Calculated properties

MACE-MPA-0 (machine-learned potential) gives monoclinic ordered Sn0.125Si0.875 [P21/m] (-0.8% strain applied along the [001] axis) an atomic volume of 22 A^3/atom.

AM05 predicts that trigonal Al2BN3 [P3m1] has a theoretical minimum direct energy gap of 4.627 eV.

PBEsol gives B1 LaSb a compression modulus of 58 GPa. Measurements on LaSb (Fm-3m) find a bulk modulus of 71.5 GPa.

SCAN gives cubic CoCu [Pm-3m] a mean density of states in a window of roughly ±0.2 eV centred on EF of 0.820 states/eV per atom, an average Fermi velocity of 3.614 10⁵ m/s, a spin polarisation in the vicinity of the Fermi level of -63.37 % and a highest spin moment of any atom of 1.859 μB.

MACE-MPA-0 (machine-learned potential) predicts that rhombohedral WTaCAl [R3m] has an atomic volume of 14 A^3/atom.

HSE06@PBE gives a two-dimensional (2D) nanosheet of In6TeS5 (uniaxial Δa/a0 = +0.75%, with a the shortest lattice vector) (remark: doubtful) an E_vac − E_CBM of 4.1 eV.

PBE+D4 gives Cu2NI [C2] an E_form of 0.3 eV/atom.

SevenNet-l3i5 (machine-learned potential) gives rhombohedral BaFe2HfO6 [R3] (under biaxial strain of +1% in the (10-10) plane) an atomic volume of 13 A^3/atom.

GFN1-xTB (tight binding) gives TiGeSi4N8 [I-4] (remark: doubtful) a direction-averaged hole mass mh (harmonic mean) of 3.457 m_0.

r2SCAN gives SnBi [I-4m2] a mean density of states in a window of roughly ±0.2 eV centred on EF of 0.528 states/eV per atom and an average Fermi velocity of 10.84 10⁵ m/s.

MACE-MPA-0 (machine-learned potential) predicts that orthorhombic CrWN2 [Pmm2] (-2% strain applied along the [010] axis) has an energy difference ΔE with respect to the unstrained lattice of 5.457 meV per atom and an applied uniaxial stress (σ > 0 for tension) of -9.714 GPa.

r2SCAN gives rhombohedral InAlO3 [R3c] a Debye temperature from elastic wave velocities of 638.7 K.

PET-OMat-S (machine-learned potential) gives cubic Ti3InN4 [Pm-3m] a Hill shear modulus of 121.7 GPa, a VRH-averaged elastic modulus E of 310.6 GPa, a C11 of 407.6 GPa, a C12 of 142.8 GPa and a C44 of 115.1 GPa.

LDA predicts that cubic Mg2AgZn [Fm-3m] (under 8 GPa) has an atomic volume of 15 A^3/atom.

r2SCAN predicts that TlInClBr [P4mm] (remark: doubtful) has an electron effective mass m* of 0.19 m_0.

GFN1-xTB (tight binding) gives Si11C [Cm] an atomic volume of 20 A^3/atom.

r2SCAN predicts that cubic BaSi2 [P4132] (lattice fixed to that of SrSi2) (remark: without LO-TO splitting) has a highest-frequency Γ mode without LO–TO splitting of 414 cm-1. Measurements on BaSi2 (orthorhombic, Pnma) find a highest zone-centre phonon of 486 cm⁻¹ (film, Raman microscopy).

PET-OMat-S (machine-learned potential) predicts that rhombohedral Zr2FeCu3 [R-3m] has an atomic volume of 15 A^3/atom.

PBE predicts that Ti3NiSi4 [Pm] has a length of lattice vector a of 4.967 Å, a lattice parameter b of 3.831 Å, a length of lattice vector c of 6.109 Å, a ρ of 4.590 g/cm³, an average nearest-neighbour interatomic distance of 2.439 Å and a cell angle beta (conventional cell) of 101.7 degrees.

revPBE gives hexagonal Zr6BSnSi [P-6] a mean density of states in a window of roughly ±0.2 eV centred on EF of 0.691 states/eV per atom.

vdW-DF2 predicts that rhombohedral Hf2Si3C5 [R3m] has a theoretical energy gap of 1.3 eV.

r2SCAN gives tetragonal HfVN2 [P4/mmm] (remark: not the ground state; doubtful: it includes the strain energy of another functional's geometry) an E_form of -1.6 eV/atom.

MACE-MPA-0 (machine-learned potential) gives BaZrAl8 [C2/m] an atomic volume of 21 A^3/atom.

SCAN predicts that hexagonal BiTaP2Cl2 [P-6m2] has a mean density of states in a window of roughly ±0.2 eV centred on EF of 0.523 states/eV per atom.

LDA predicts that cubic Cd [Fm-3m] (remark: doubtful) has an average Fermi velocity of 14.43 10⁵ m/s.

LDA predicts that tetragonal ordered In0.5Al0.5Sb [P-4m2] has an atomic volume of 31 A^3/atom.

PBEsol gives trigonal GeSiCSn [P3m1] (under biaxial strain of -2% in the (0001) plane) a mean density of states in a window of roughly ±0.2 eV centred on EF of 0.089 states/eV per atom, an energy difference ΔE with respect to the unstrained lattice of 11.77 meV per atom and a mean in-plane stress σ∥ (positive = tensile) of -5.183 GPa.

PET-OMAD-S (machine-learned potential) predicts that CdSn2O3 [C2/m] (+2.4% uniaxial strain along [010]) has an energy difference ΔE with respect to the unstrained lattice of 4.336 meV per atom and an applied uniaxial stress (σ > 0 for tension) of 3.227 GPa.

r2SCAN gives InGa3Al2N6 [Cm] (remark: doubtful: it includes the strain energy of another functional's geometry) an E_form of -0.8 eV/atom.

PBE gives hexagonal Zr4Al3 [P6/mmm] (under biaxial strain of +1.2% in the (0001) plane) an atomic volume of 20 A^3/atom.

PBE+D3 predicts that CeAsS [P4/nmm] (remark: doubtful: it includes the strain energy of another functional's geometry) has an E_form of -1.6 eV/atom.

MS2 gives Mo (under 3 GPa) a mean density of states in a window of roughly ±0.2 eV centred on EF of 0.585 states/eV per atom and an average Fermi velocity of 8.258 10⁵ m/s.